r2SCAN meta-GGA predicts that trigonal ZrSiC₂ (space group P3m1) (remark: without LO-TO splitting) has a highest-frequency Γ mode without LO–TO splitting of 860 cm^-1.

r2SCAN meta-GGA predicts that cubic Sr₂TiFeO₆ (space group Fm-3m) (-1.5% axial strain in the [110] direction) (remark: doubtful: the run may have ended in a false, metastable or unconverged electronic or spin state) has a N(E) within ~0.2 eV of E_F of 0.336 states/eV per atom, an electron spin polarization in an energy window around E_F of -23.08 % and a maximum site-projected spin moment of 2.428 Bohr magnetons.

Measurements on InS (orthorhombic, Pnnm) at ambient pressure find a density of 5.2 g/cm³ (298 K). DFT (PBE) gives cubic indium monosulfide (InS) (space group Fm-3m) (under 1 GPa) a lattice parameter a of 5.654 Å, a calculated density of 5.398 g/cm³, a mean nearest-neighbor separation of 2.827 Å and an avg. NN distance at the S site (6 neighbors) of 2.827 Å.

DFT-LDA predicts that tetragonal CuBi₂ (space group I4/mmm) (lattice parameters set to CuIn₂ values) has a N(E) within ~0.2 eV of E_F of 0.510 states/eV per atom and an average Fermi velocity of 9.928 10⁵ m/s.

DFT (PBE) gives tetragonal ordered Hf₀.₇₅Ti₀.₂₅O₂ (space group P4/mmm) a calculated density of 9.236 g/cm³, a mean nearest-neighbor separation of 2.174 Å, a lattice parameter a of 3.563 Å, a c of 10.08 Å and an avg. NN distance at the Ti site (8 neighbors) of 2.149 Å.

r2SCAN meta-GGA gives Cu2GaAlO4 (space group P-3m1) a compression modulus of 182 GPa.

revPBE+D3 predicts that cubic InAlO₃ (space group Pm-3m) has a N(E) within ~0.2 eV of E_F of 0.224 states/eV per atom.

DFT (PBE) predicts that monoclinic Ge₄Si₅C₅ (space group Cm) has a calculated band gap of 0.00 eV.

In the lab, BaZrO3 (cubic perovskite, Pm-3m) at ambient pressure shows a smallest direct gap of 4.89 eV (UV-visible transmittance). DFT (PBEsol) gives cubic barium zirconate (space group Pm-3m) (under 5 GPa) a calculated direct gap E_g,dir of 3.352 eV.

Measurements on BaF2 (fluorite, Fm-3m) find a smallest direct gap of 11.0 eV (single crystal, Γ15-Γ1 interband transition, above exciton peak, reflection spectra). HSE06@PBE gives hexagonal barium fluoride (BaF₂) (space group P-62m) a calculated direct gap E_g,dir of 8.594 eV.

PET-MAD-S 1.6+D3(BJ) (machine-learned potential) gives hexagonal CsRbMg₂Br₆ (space group P-6m2) (remark: without LO-TO splitting) a highest-frequency Γ mode without LO–TO splitting of 341 cm^-1.

PET-OMAD-S (machine-learned potential) predicts that hexagonal ordered Ta₀.₅Nb₀.₅N (space group P-6) (+2% axial strain in the [0001] direction) has a V/N of 11.4 Å³/atom.

revPBE predicts that tetragonal LuYAl₂O₆ (space group P4/mmm) has a m_h* (harmonic average over directions) of 0.747 m_0.

r2SCAN+rVV10 predicts that orthorhombic ZrWSi₂ (space group Pmmm) has a N(E) within ~0.2 eV of E_F of 0.524 states/eV per atom and an average Fermi velocity of 5.703 10⁵ m/s.

HSE06 hybrid DFT predicts that cubic YRh₃C (space group Pm-3m) has a calculated band gap of 0.00 eV.

MACE-MPA-0 (machine-learned potential) gives tetragonal Sr₂NbSnO₆ (space group P4/mmm) a compression modulus of 130 GPa.